Computed values

PBEsol gives YMn2Ga4 [I4/mmm] a transverse wave speed cT in a polycrystalline solid of 2.804 km/s and a Debye temperature from elastic wave velocities of 373.9 K.
r2SCAN predicts that Mg2HgHf3Ti3Ag3 [Cmm2, #35] has a mean density of states in a window of roughly ±0.4 eV centred on EF of 0.579 states/eV per atom, a G_Hill of 46.97 GPa, a VRH Young's modulus of 121.0 GPa, a highest Γ-point phonon frequency of the simulation cell of 261.3 cm^-1, an energy of mixing ΔE_mix (reference states: MgHfTiAg and HgHfTiAg, both in space group P4mm) of -20.57 meV per atom and a Poisson's ratio from the Hill-averaged bulk and shear moduli of 0.288.
r2SCAN+D3(BJ)-ATM predicts that the (10-10) surface of Sc4IrCu2Zn [R-3m] (6.6 Å film) has a γ_surf of 1.85 J m-2.
PBEsol gives a neutral In-on-Al antisite in In2Ga4AlAs7 [R3m] (56-atom cell, from the pure elements) a formation enthalpy of 0.51 eV.
r2SCAN predicts that the (100) Ba2MnB2O6 surface [C2/m, #12] (12.5 Å film) (remark: not the ground state) has a γ_surf of 0.79 J m-2.
LDA gives a neutral Pd-on-Sn antisite in LaPdSn [P31m] (27-atom cell, from the pure elements) (remark: doubtful: it includes the strain energy of another functional's geometry) a formation enthalpy of 1.22 eV.
MS1 predicts that intermetallic Zr2AuAg [P4/mmm, #123] has a mean density of states in a window of roughly ±0.4 eV centred on EF of 1.016 states/eV per atom.
MACE-MPA-0 (machine-learned potential) predicts that intermetallic Pt3Ni4Al7 [P4/mmm, #123] has an elastic stiffness constant C44 of 92.42 GPa and a Poisson's ratio from the Hill-averaged bulk and shear moduli of 0.377.
SevenNet-0 (machine-learned potential) predicts that the (11-20) intermetallic Ru3CuAl2 surface [P-3m1, #164] (4.2 Å film) has a γ_surf of 1.64 J m-2.
PET-OMAD-S (machine-learned potential) predicts that the (10-11) surface of Sc4HfAl2 [R-3m] (4.1 Å film) has a γ_surf of 1.45 J m-2.
PBEsol predicts that Sn3P2Se6 [P-3, #147] has a formation energy per atom of -0.20 eV atom⁻¹.
r2SCAN gives the (001) surface plane of barium tin telluride BaSn2Te3 [C2/c, #15] (8.7 Å film) a γ_surf of 0.24 J m-2.
In experiments on Sr3Cr2O8 (R-3m), a = 5.572, c = 20.172 Å (trigonal R-3m, 300 K, powder XRD). r2SCAN gives the strontium chromium oxide Sr3Cr2O8 [R-3m, #166] a lattice parameter a of 5.555 Å and a c lattice constant of 20.18 Å.
HSE06 predicts that the (010) AgH3NBr surface [P21/m, #11] (8.9 Å film) has an electron affinity (EA) of 2.30 eV.
SevenNet-0 (machine-learned potential) gives the neodymium ruthenium phosphide NdRu2P2 [I4/mmm, #139] (remark: not the ground state) an average volume per atom of 16.7 A^3/atom.
r2SCAN predicts that the (001) intermetallic Ni6Cu5Al surface [Immm, #71] (16.0 Å film) has a mean density of states in a window of roughly ±0.2 eV centred on EF of 0.848 states/eV per atom.